hybrid DFT (HSE06) run on Ba3MgAg2 in P4/mmm, Au-for-Ag substitution (AuAg), 1 out of 8 finished: density of states within about 0.4 eV of the Fermi energy = 0.797 states/eV per atom
MACE-MPA-0 (machine-learned potential) run on Nb4NiInC2 in P-6m2 (remark: without LO-TO splitting) finished: ω_max(Γ) = 509 cm-1
MACE-MPA-0 (machine-learned potential) run on Zr3Ti4As4 in Immm, neutral antisite Ti on the As sublattice (TiAs) (9-fold site), relative to the pure elements, supercell of 33 atoms finished: defect formation enthalpy ΔHf = 3.1 eV
SCAN run on Ti5Al11 in P4mm, neutral Ti monovacancy (VTi) (site 4 of 5), 32-atom supercell, Ti-rich conditions (remark: doubtful: it includes the strain energy of another functional's geometry) finished: defect formation enthalpy ΔHf = 2.0 eV
DFT (PBEsol) run on MgV2O6 in C2/c, (001) surface, film thickness 10.8 Å finished: ionization energy = 8.2 eV
MACE-MPA-0 (machine-learned potential) run on La2Cu4AlSn3 in C222, Ga substituting for Sn (4-fold site), 1 in 9 finished: substitution energy = 0.0 eV
MACE-MPA-0+D3(BJ) (machine-learned potential) run on InAsO4 in I41/amd, (100) surface, film thickness 10.3 Å finished: surface energy γ = 0.6 J m-2
DFT (PBEsol) run on TiCo2Ni3Al4 in P4mm finished: density of states within about 0.4 eV of the Fermi energy = 0.665 states/eV per atom, Hill-averaged shear modulus GH = 66.33 GPa, E_VRH = 177.3 GPa, second-order elastic constant C11 = 209.1 GPa, second-order elastic constant C12 = 169.5 GPa, second-order elastic constant C13 = 159.6 GPa
DD-r²SCANH run on InNbO4 in P2/c, Lu substituting for Nb, 25% Lu finished: calculated maximum gap around the Fermi energy = 2.693 eV, calculated E_LUMO − E_HOMO = 2.465 eV, total spin moment ms of the cell = 2 Bohr magnetons, highest spin moment of any atom = 0.824 Bohr magnetons
DFT (r2SCAN) run on Hf3TiC4 in C2/m finished: lattice parameter a = 5.603 angstrom, b = 3.235 angstrom, lattice parameter c = 21.13 angstrom
rVV10 run on BiTeO3I in P21/c finished: calculated maximum gap around the Fermi energy = 2.111 eV, calculated E_LUMO − E_HOMO = 2.111 eV
HISS+SOC run on Li3TaO4 in C2/m, (010) surface, film thickness 4.6 Å finished: calculated bandgap = 3.2 eV; vs expt.: bulk Li3TaO4 (alloy, Fm-3m): band gap 4.65 eV
DFT (r2SCAN) run on pyrite-type GeN2, Se-for-N substitution (SeN), 1 out of 16 finished: lattice parameter a = 4.842 angstrom, mean distance between the dopant and the closest atom = 1.775 angstrom, ΔV/V (per-atom volumes) = 10.88 %
DFT (PBEsol) run on LiUN2 in I41/amd, O-for-N substitution (ON), 1 out of 16 finished: substitution energy = -2.4 eV
r²SCAN+SOC run on Pt4AgZn5 in P4/mmm finished: density of states within about 0.2 eV of the Fermi energy = 0.227 states/eV per atom
DFT (r2SCAN) run on CaCrNiAs2 in I-4m2, Cu substituting for Cr, 1 in 5 (remark: doubtful) finished: density of states within about 0.4 eV of the Fermi energy = 0.476 states/eV per atom, spin polarisation in the vicinity of the Fermi level = 33.74 %, total spin moment ms of the cell = 6.632 Bohr magnetons, highest spin moment of any atom = 2.601 Bohr magnetons
DFT (r2SCAN) run on delafossite LaCuO2 in R-3m, W-for-Cu substitution (WCu), 1 out of 8 (remark: doubtful: differences from other cells or methods may come from unequal k-meshes, smearings or other settings) finished: highest spin moment of any atom = 0.459 Bohr magnetons
HSE03 run on Ti2Au in I4/mmm, (001) surface, film thickness 22.3 Å finished: density of states within about 0.2 eV of the Fermi energy = 0.860 states/eV per atom
OFR2 run on Hf2PSe2 in C2/m finished: density of states within about 0.4 eV of the Fermi energy = 0.280 states/eV per atom
r²SCAN+SOC run on A15 Ta3Au, Cu-for-Au substitution (CuAu), 1 out of 8 finished: density of states within about 0.4 eV of the Fermi energy = 0.988 states/eV per atom
DFT (PBEsol) run on RuRhAlSi in F-43m, (110) surface, film thickness 10.4 Å finished: density of states within about 0.2 eV of the Fermi energy = 0.366 states/eV per atom
DFT (PBEsol) run on Pb8S3SeTe4 in R-3m finished: calculated maximum gap around the Fermi energy = 0.401 eV, calculated E_LUMO − E_HOMO = 0.401 eV
DFT (r2SCAN) run on Zn8InGa3Mg4 in P-1 finished: mean nearest-neighbour (NN) distance of indium for a coordination number of 12 = 2.965 angstrom
DFT (PBEsol) run on TaPd in P4/mmm, (110) surface, film thickness 11.8 Å finished: surface energy γ = 2.6 J m-2